Calculated properties

* Ti6CSe2 [C2/m], -3.6% biaxial strain in the (001) plane, other dimensions held: r2SCAN density of electronic states g(E) within roughly 0.2 eV on either side of the Fermi level 0.573 states/eV per atom, strain energy per atom 44.12 meV/atom, average in-plane stress (tensile positive) -14.37 GPa
* orthorhombic Hf4N [Cmce]: r2SCAN density of electronic states g(E) within roughly 0.2 eV on either side of the Fermi level 0.464 states/eV per atom
* rhombohedral Sc3Hf2N4 [R-3m], -0.5% axial strain in the [0001] direction: r2SCAN density of electronic states g(E) within roughly 0.2 eV on either side of the Fermi level 0.316 states/eV per atom, strain energy per atom 0.289 meV/atom, uniaxial stress (tension positive) -1.524 GPa
* trigonal In2AgAu3Sn3 [P3m1], lattice fixed to that of In2CuAu3Sn3: PBEsol (remark: doubtful) density of electronic states g(E) within roughly 0.2 eV on either side of the Fermi level 0.285 states/eV per atom
* Au3Cu [Pmmn], -1.6% biaxial strain in the (001) plane: r2SCAN density of electronic states g(E) within roughly 0.2 eV on either side of the Fermi level 0.281 states/eV per atom, strain energy per atom 4.700 meV/atom, average in-plane stress (tensile positive) -2.759 GPa
* tetragonal Y2CoNi4Ge3 [P-4m2]: PBEsol+SOC density of electronic states g(E) within roughly 0.2 eV on either side of the Fermi level 0.852 states/eV per atom, largest local magnetic moment (spin contribution) 1.559 μB, maximum absolute local orbital moment 0.118 μB
* Ti2Mo2CN [Imm2], -1.5% biaxial strain in the (100) plane: PBEsol density of electronic states g(E) within roughly 0.2 eV on either side of the Fermi level 0.890 states/eV per atom, strain energy per atom 6.436 meV/atom, average in-plane stress (tensile positive) -5.135 GPa
* tetragonal HfCrIr6 [P4/mmm]: WC density of electronic states g(E) within roughly 0.2 eV on either side of the Fermi level 0.624 states/eV per atom, electron spin polarization in an energy window around E_F 25.80 %, largest local magnetic moment (spin contribution) 0.966 μB
* tetragonal UCu2Si2 [P4/nmm], +3% (100) biaxial strain: mBEEF density of electronic states g(E) within roughly 0.2 eV on either side of the Fermi level 0.795 states/eV per atom, electron spin polarization in an energy window around E_F 62.81 %, largest local magnetic moment (spin contribution) 2.285 μB; vs measured: unstrained UCu2Si2 (I4/mmm): ordered moment 2 μB (for U, neutron powder diffraction)
* trigonal W2RuPt2Si4 [P3m1]: PBEsol density of electronic states g(E) within roughly 0.2 eV on either side of the Fermi level 0.426 states/eV per atom, arithmetic mean of the Voigt and Reuss shear moduli 51.00 GPa, aggregate Young's modulus Y (VRH) 141.1 GPa, single-crystal elastic constant C11 275.7 GPa, single-crystal elastic constant C12 168.7 GPa, single-crystal elastic constant C13 159.7 GPa
* rhombohedral ordered In0.75Al0.25P [R-3m]: HSE06 (remark: doubtful) density of electronic states g(E) within roughly 0.2 eV on either side of the Fermi level 0.339 states/eV per atom
* MgNb2B6 [P6/mmm]: PBEsol density of electronic states g(E) within roughly 0.2 eV on either side of the Fermi level 0.160 states/eV per atom
* A15 V3Al, +0.5% (001) biaxial strain: LDA (VWN) density of electronic states g(E) within roughly 0.2 eV on either side of the Fermi level 1.839 states/eV per atom
* Co5AlCu [I4mm]: r2SCAN density of electronic states g(E) within roughly 0.2 eV on either side of the Fermi level 0.613 states/eV per atom, electron spin polarization in an energy window around E_F -51.56 %, largest local magnetic moment (spin contribution) 1.904 μB
* hexagonal NbAuGa [P63/mmc]: PBEsol density of electronic states g(E) within roughly 0.2 eV on either side of the Fermi level 0.623 states/eV per atom, arithmetic mean of the Voigt and Reuss shear moduli 74.91 GPa, aggregate Young's modulus Y (VRH) 196.8 GPa, single-crystal elastic constant C11 296.5 GPa, single-crystal elastic constant C12 156.7 GPa, single-crystal elastic constant C13 112.3 GPa
* trigonal Ta2Ru [P-3m1]: revTPSS density of electronic states g(E) within roughly 0.2 eV on either side of the Fermi level 0.394 states/eV per atom
* tetragonal TaTiCoIn [P4mm]: PBEsol+SOC density of electronic states g(E) within roughly 0.2 eV on either side of the Fermi level 0.765 states/eV per atom, largest local magnetic moment (spin contribution) 0.590 μB, maximum absolute local orbital moment 0.036 μB
* orthorhombic Sc3RhNi2Ge3 [Amm2]: PBEsol density of electronic states g(E) within roughly 0.2 eV on either side of the Fermi level 0.498 states/eV per atom
* orthorhombic NbW [Amm2], +1.6% axial strain in the [001] direction: r2SCAN density of electronic states g(E) within roughly 0.2 eV on either side of the Fermi level 0.634 states/eV per atom, strain energy per atom 1.721 meV/atom, uniaxial stress (tension positive) 2.466 GPa
* cubic Cd3SbBr3 [Pm-3m]: HSE12s density of electronic states g(E) within roughly 0.2 eV on either side of the Fermi level 0.075 states/eV per atom
* rhombohedral MoNi3Ag4 [R3m], lattice fixed to that of CoNi3Ag4: r2SCAN density of electronic states g(E) within roughly 0.2 eV on either side of the Fermi level 0.737 states/eV per atom, electron spin polarization in an energy window around E_F -37.56 %, largest local magnetic moment (spin contribution) 0.767 μB
* orthorhombic Li3Ag2Cu [Amm2], -1% (001) biaxial strain: PBEsol density of electronic states g(E) within roughly 0.2 eV on either side of the Fermi level 0.320 states/eV per atom, strain energy per atom 0.826 meV/atom, average in-plane stress (tensile positive) -0.877 GPa
* hexagonal Pt2Si3 [P63/mmc], +0.5% axial strain in the [11-20] direction: LDA (VWN) density of electronic states g(E) within roughly 0.2 eV on either side of the Fermi level 0.304 states/eV per atom
* Re7Fe [Fm-3m]: WC density of electronic states g(E) within roughly 0.2 eV on either side of the Fermi level 0.893 states/eV per atom, electron spin polarization in an energy window around E_F -13.70 %, largest local magnetic moment (spin contribution) 1.054 μB
* tetragonal Nd2MnIr4As3 [P-4m2]: PBEsol (remark: doubtful) density of electronic states g(E) within roughly 0.2 eV on either side of the Fermi level 1.435 states/eV per atom, electron spin polarization in an energy window around E_F 61.40 %
* hexagonal CdSc2HfO6 [P-6m2]: PBEsol density of electronic states g(E) within roughly 0.2 eV on either side of the Fermi level 0.106 states/eV per atom
* orthorhombic TaV2C2 [Immm], lattice fixed to that of ZrV2C2: HSE06 density of electronic states g(E) within roughly 0.2 eV on either side of the Fermi level 0.304 states/eV per atom
* monoclinic Mo4W5 [C2/m], -3% (001) biaxial strain: PBEsol density of electronic states g(E) within roughly 0.2 eV on either side of the Fermi level 0.535 states/eV per atom, strain energy per atom 52.22 meV/atom, average in-plane stress (tensile positive) -18.34 GPa
* cubic YbPt [Pm-3m], -1.2% (111) biaxial strain: PBEsol density of electronic states g(E) within roughly 0.2 eV on either side of the Fermi level 0.209 states/eV per atom, average electron speed at the Fermi level 2.944 10⁵ m/s, strain energy per atom 3.186 meV/atom, average in-plane stress (tensile positive) -2.313 GPa
* La2Sc2HfZrPt4 [C222], +4.5% shear strain between [100] and [001]: AM05 density of electronic states g(E) within roughly 0.2 eV on either side of the Fermi level 0.883 states/eV per atom
* rhombohedral Pd3SeS5 [R3], +2% biaxial (0001) strain at constant perpendicular cell length: r2SCAN+D3(BJ) density of electronic states g(E) within roughly 0.2 eV on either side of the Fermi level 0.305 states/eV per atom, strain energy per atom 9.989 meV/atom, average in-plane stress (tensile positive) 4.433 GPa
* trigonal LaTaSbO6 [P312]: PBEsol density of electronic states g(E) within roughly 0.2 eV on either side of the Fermi level 0.467 states/eV per atom